PBE predicts that BaCrSb2 in I4/mmm (+2.4% uniaxial strain along [100]) has a volume of 30 Å³ per atom.
PBE predicts that titanium orthosilicate in C2, #5 (remark: doubtful: it includes the strain energy of another functional's geometry) has a formation energy from the elements of -2.8 eV/atom.
PBEsol gives InAlSb2 in Cm (-0.75% biaxial strain in the (010) plane) a unit cell dimension a of 16.50 Å, a b-axis length of 4.498 Å, a lattice constant c of 10.59 Å, a ρ of 5.077 g cm⁻³, a mean nearest-neighbour distance of 2.696 Å and a smallest first-neighbour distance of aluminum of 2.637 Å.
AM05+U predicts that Sr2ZrTiO6 in Amm2, #38 (started as Cm) has a volume of 13 Å³ per atom.
PBEsol predicts that Y2Co8GaAl in Cmmm, #65 has a D(E) averaged from about 0.4 eV below to about 0.4 eV above EF of 1.345 states/eV per atom, a spin polarization around the Fermi energy of -56.82 % and a highest spin magnetic moment among all atomic sites of 1.165 Bohr magnetons.
SCAN gives β-silicon nitride (started as P63/m) a calculated minimum direct band gap of 5.094 eV. In the lab, Si3N4 (Fd-3m) shows a band gap of 5.05 eV.
PBEsol+SOC predicts that NaPAsI in P4mm, #99 has an orientationally averaged effective hole mass (harmonic average) of 0.857 m0.
PBE predicts that Pb3Ti2SnO9 in Pm, #6 has a unit cell dimension a of 6.247 Å, a b-axis length of 3.863 Å, a lattice constant c of 9.144 Å, a ρ of 7.419 g cm⁻³, a mean nearest-neighbour distance of 2.026 Å and a lattice angle β of the conventional cell of 96.21 °.
PET-OMAD-S (machine-learned potential) gives Ti2CuAl in P4/mmm, #123 (+1% biaxial strain in the (001) plane) an E_strain of 0.698 meV atom⁻¹ and a half-trace of the in-plane stress tensor (compression negative) of 0.789 GPa.
PET-OMat-S (machine-learned potential) predicts that Ba2RuTaO6 in P4/mmm (+1% biaxial strain in the (001) plane) has an E_strain of 2.939 meV atom⁻¹ and a half-trace of the in-plane stress tensor (compression negative) of 3.414 GPa.
PET-OMAD-S (machine-learned potential) predicts that SnGeO4 in I-4m2 has a lowest optical phonon frequency at Γ (imaginary shown as negative) of 144.7 cm^-1.
LAK gives CoNi3Si8 in Cmmm (+4.5% uniaxial strain along [010]) a D(E) averaged from about 0.4 eV below to about 0.4 eV above EF of 0.169 states/eV per atom.
GFN1-xTB (tight binding) gives Al3Ga4As7 in R3m a G_VRH of 28.73 GPa and a polycrystalline Young's modulus (Hill) of 74.34 GPa.
PBE gives perovskite yttrium scandate a calculated minimum direct band gap of 4.449 eV.
HSE06@PBE gives Li2SrSnS4 in I-42m, #121 (+2.4% uniaxial strain along [100], other dimensions held) a calculated electronic band gap of 3.5 eV. In the lab, unstrained Li2SrSnS4 (tetragonal, I-42m) shows a band gap of 3.1 eV.
MACE-MPA-0 (machine-learned potential) gives Cu2ScAlO4 in P-3m1, #164 a lowest optical phonon frequency at Γ (imaginary shown as negative) of 58.93 cm^-1.
PBE gives Au3Cu3Bi2 in Amm2, #38 a calculated electronic band gap of 0.0 eV.
HSE06 gives MgCd2Hg3Se6 in P3m1, #156 a calculated electronic band gap of 0.7 eV.
PBEsol predicts that niobium in Fm-3m, #225 (remark: doubtful) has a ρ of 8.528 g cm⁻³. Measurements on Nb (cubic, Im-3m) find a density of 8.57 g/cm³ (298 K).
HSE06@PBE gives ordered In1.5Ga0.5O3 in R3, #146 (-3% biaxial strain in the (0001) plane) a calculated minimum direct band gap of 2.837 eV.
revTPSS gives V3Sb7 in Im-3m, #229 (remark: doubtful: it includes the strain energy of another functional's geometry) a formation energy from the elements of -0.1 eV/atom.
PBE gives an atomically thin sheet of MnFeBr4 (+4% uniaxial strain in its plane, at right angles to a shortest lattice vector) (remark: doubtful: it includes the strain energy of another functional's geometry) an E_strain of -2.657 meV atom⁻¹.
LDA gives NaH2AlCO5 in Imma, #74 a unit cell dimension a of 5.531 Å, a b-axis length of 6.617 Å, a lattice constant c of 10.12 Å, a ρ of 2.582 g cm⁻³ and a mean nearest-neighbour distance of 1.335 Å. Experimentally, it has a = 5.585, b = 6.759, c = 10.425 Å (diffraction, on the paper's own axes) and a density of 2.44 g/cm³ (dawsonite, specific gravity).
B3LYP predicts that TiSi2O6 in C2, #5 (+2% uniaxial strain along [010]) has a calculated electronic band gap of 6.4 eV.
MACE-MPA-0 (machine-learned potential) gives Cu2ZnHfO4 in P-3m1, #164 (remark: without LO-TO splitting) a top zone-centre optical mode of 689 cm^-1.
PBEsol predicts that Co3Ni3PdZn in P4mm, #99 has a magnetic moment of 0.9 μB/atom.
MEAM (force field) gives rock-salt niobium carbide (at 3 GPa) (remark: without LO-TO splitting) a top zone-centre optical mode of 532 cm^-1. In experiments on NbC (Fm-3m) at ambient pressure, the zone-centre TO phonon is 17 THz (zone-centre optical mode, TO and LO not distinguished).
PBEsol predicts that Cd2Hg2SeSTe2 in Pmm2, #25 (-1.5% biaxial strain in the (010) plane) has a unit cell dimension a of 4.350 Å, a b-axis length of 8.991 Å, a lattice constant c of 6.114 Å, a ρ of 6.890 g cm⁻³, a mean nearest-neighbour distance of 2.629 Å and a smallest first-neighbour distance of selenium of 2.630 Å.
PET-MAD-S 1.6 (machine-learned potential) gives fluorite-type cobalt disilicide (+1.6% biaxial strain in the (110) plane) a volume of 13 Å³ per atom. Experimentally, unstrained CoSi2 (Fm-3m) has a volume of 12.87 Å³/atom (diffraction).
LDA gives In3GaN4 in Pm a formation energy from the elements of -0.3 eV/atom.
PBE predicts that sodium ferrite in C2/m, #12 (+0.8% biaxial strain in the (100) plane) has a volume of 11 Å³ per atom. As measured, unstrained NaFeO2 (Pna21) has a volume of 13.60 Å³/atom (diffraction).
PBE predicts that ordered Zr0.5Ti0.5Si in Pmn2_1, #31 (-0.5% biaxial strain in the (001) plane) has a D(E) averaged from about 0.2 eV below to about 0.2 eV above EF of 0.300 states/eV per atom, an E_strain of 0.879 meV atom⁻¹ and a half-trace of the in-plane stress tensor (compression negative) of -1.571 GPa.